zincblende zinc sulfide (110) [F-43m], 3.8 Å film | DFT-LDA | electron affinity 3.26 eV [experimental value: electron affinity 3.8 eV ((110) face, photoemission ionisation energy minus band gap)]
zincblende aluminum nitride (110), 6.2 Å film | r²SCAN | electron affinity 2.90 eV [experimental value: AlN (P63mc): electron affinity 1.9 eV]
Hf4P2Se3SCl2, freestanding sheet | GGA-PBE (remark: doubtful) | electron affinity 5.00 eV
Ag2O3 [Fdd2], (010) surface, 12.9 Å film | PBE+D3 | electron affinity 6.74 eV
Y2GaAlN4 [Cm], (010) surface, 7.0 Å film | GGA-PBEsol | electron affinity 2.10 eV
orthorhombic lead iodide (PbI2) [Cmce], freestanding sheet, 3 layers | rSCAN | electron affinity 3.77 eV
W3S5Te, freestanding sheet | r²SCAN (remark: doubtful) | electron affinity 3.27 eV
Sb3GaSe2Te4 [Cm], sheet, 2 layers | PBE+D3(BJ) (remark: doubtful) | electron affinity 4.50 eV